First-principles data

compound	symmetry	system	theory	remark	result	lab value
Al4Se3S	P3m1	-	rev-vdW-DF2	-	ΔHf -0.80 eV/atom	-
In2PAs	Pmm2	+3% biaxial strain in the (001) plane	PET-OMAD-S (machine-learned potential)	-	energy relative to the unstrained structure 10.66 meV atom⁻¹; mean in-plane stress σ∥ (positive = tensile) 2.032 GPa	-
HfZrO4	Pc	+3% biaxial strain in the (001) plane, other dimensions held	HSE06@PBE	-	computed smallest valence-to-conduction band gap at the same k-point 5.715 eV	-
MgZnO2	R-3m	-	DFT (PBEsol)	-	lowest zone-center optical phonon frequency (negative if imaginary) 108.4 cm-1; average high-frequency dielectric constant 4.108; n_avg (long-wavelength limit, mean over directions) 2.027; birefringence Δn (ne − no) -0.039	-
HgCdSTe	P3m1	-	r2SCAN meta-GGA	without LO-TO splitting	highest optical phonon frequency at Γ 254 cm-1	-
RuPt	P-6m2	at 2 GPa	rev-vdW-DF2	-	near-Fermi-level density of states (DOS, window half-width ≈ 0.2 eV) 1.409 states/eV per atom; mean carrier speed at the Fermi energy 3.570 10⁵ m/s	-
Mo2W	Fmmm	+2% uniaxial strain parallel to [010]	DFT (PBE)	-	longest W–neighbour distance in the first coordination sphere 2.779 angstrom; mean ε_trans -0.601 %	-
SbNbAs2I2	Imm2	-	DFT (PBEsol)	doubtful: the average over energy may be far from the value at the Fermi level itself, and can even change the other way	near-Fermi-level density of states (DOS, window half-width ≈ 0.4 eV) 0.347 states/eV per atom	-
Ge3Sn	P-4m2	(100) plane strained biaxially by -1%	DFT (PBE)	-	near-Fermi-level density of states (DOS, window half-width ≈ 0.2 eV) 0.062 states/eV per atom; energy relative to the unstrained structure 1.929 meV atom⁻¹; mean in-plane stress σ∥ (positive = tensile) -1.134 GPa	-
Ga3Ni5	Cmmm	under uniaxial strain of +3% in the [100] direction, other dimensions fixed	revPBE	-	computed energy band gap 0.00 eV	-
GaInSSe	-	sheet, -1% equibiaxial in-plane strain	PBE0@PBE	-	electron affinity (EA) 3.53 eV	-
WNbO4	Cmmm	-	DFT (PBEsol)	-	longest W–neighbour distance in the first coordination sphere 2.036 angstrom	-
AgLi4F5	R-3m	(0001) plane strained biaxially by +2%	DFT (PBE)	-	energy relative to the unstrained structure 2.824 meV atom⁻¹; mean in-plane stress σ∥ (positive = tensile) 2.647 GPa	-
GaAl2As3	P3m1	-	GFN1-xTB (tight binding)	-	mean atomic volume 22.4 Å^3/atom	-
orthorhombic lanthanum vanadite	-	(001) plane strained biaxially by -0.5%	DFT (PBE)	-	mean atomic volume 12.2 Å^3/atom	unstrained LaVO3 (Pnma): volume 12.11 Å³/atom (diffraction)
Sn2ZrS2Se4	P3m1	in the TiSn2S2Se4 lattice	DFT-LDA	doubtful: the gap is so narrow that the bands may be crossed or inverted	computed smallest valence-to-conduction band gap at the same k-point 0.671 eV	-
tantala	Cmmm	under +1.5% shear between [010] and [100]	DFT (PBE)	doubtful	CBM effective mass 0.41 m_e	-
AlIn2P2As	P3m1	-	PET-MAD-S 1.6 (machine-learned potential)	-	mean atomic volume 24.8 Å^3/atom	-
SnSiGeO6	P1	(001) plane strained biaxially by -4.5%	r2SCAN+rVV10	-	CBM effective mass 0.45 m_e	-
Sb4S3Te3	C2/m	under uniaxial strain of +2.4% in the [001] direction, other dimensions fixed	PBE+D3(BJ)	-	average nearest-neighbor distance ⟨dNN⟩ 2.782 angstrom; shortest S nearest-neighbour distance 2.614 angstrom; longest S–neighbour distance in the first coordination sphere 3.142 angstrom	-
InSbTe3	-	sheet, +0.8% equibiaxial in-plane strain	MS2	doubtful	ionization potential (IP) 5.39 eV	-
MoW2Zr	P2/m	under +1.5% shear between [001] and [010]	PET-OMat-S (machine-learned potential)	-	energy relative to the unstrained structure 0.766 meV atom⁻¹; shearing stress 0.977 GPa	-
CrCuBa2F8	Fmmm	(100) plane strained biaxially by +1.5%	DFT (PBE)	-	net spin moment 0.38 μ_B/atom	-
KMgH3	Pm-3m	+1.5% biaxial strain in the (001) plane	DFT (PBE)	-	energy relative to the unstrained structure 1.323 meV atom⁻¹; mean in-plane stress σ∥ (positive = tensile) 1.051 GPa	-
FeCsS2	Immm	+0.5% uniaxial strain parallel to [010]	r2SCAN meta-GGA	-	lattice constant a 5.461 angstrom; unit-cell edge length b 7.235 angstrom; c lattice constant 12.04 angstrom; ρ 3.530 g/cm3; average nearest-neighbor distance ⟨dNN⟩ 2.550 angstrom; shortest S nearest-neighbour distance 2.228 angstrom	FeCsS2 (Immm): a = 5.42, b = 7.13, c = 11.92 Å (diffraction, on the paper's own axes); unstrained FeCsS2 (Immm): density 3.64 g/cm³ (X-ray density, X-ray diffraction)
sodium iron trifluoride	Cmcm	FM state	r2SCAN meta-GGA	-	maximum atom-resolved spin moment 3.479 Bohr magnetons	NaFeF3 (Pnma): ordered moment 4.242 μB (for Fe, powder neutron diffraction)
GaInTe2	I222	(001) plane strained biaxially by +0.8%	DFT (PBE)	-	mean atomic volume 31.5 Å^3/atom	-
Ga2InAs3	I-4m2	(001) plane strained biaxially by -0.8%	DFT (PBEsol)	-	mean atomic volume 24.3 Å^3/atom	-
ZrO2	P42/nmc	-	DFT-LDA	-	mean atomic volume 10.8 Å^3/atom	volume 11.16 Å³/atom (diffraction)
Ge5Sn3	P3m1	(11-20) plane strained biaxially by -3%	DFT (PBE)	-	lattice constant a 4.232 angstrom; c lattice constant 13.73 angstrom; ρ 5.473 g/cm3; average nearest-neighbor distance ⟨dNN⟩ 2.539 angstrom; shortest Ge nearest-neighbour distance 2.445 angstrom; longest Ge–neighbour distance in the first coordination sphere 2.642 angstrom	-
SnNbCa2O6	I4/m	-	WC	-	mean atomic volume 13.0 Å^3/atom	-
HfV4C3	P63/mmc	+2% uniaxial strain along [0001]	DFT (PBEsol)	-	near-Fermi-level density of states (DOS, window half-width ≈ 0.4 eV) 0.683 states/eV per atom; energy relative to the unstrained structure 4.337 meV atom⁻¹; tension-positive uniaxial stress 6.277 GPa	-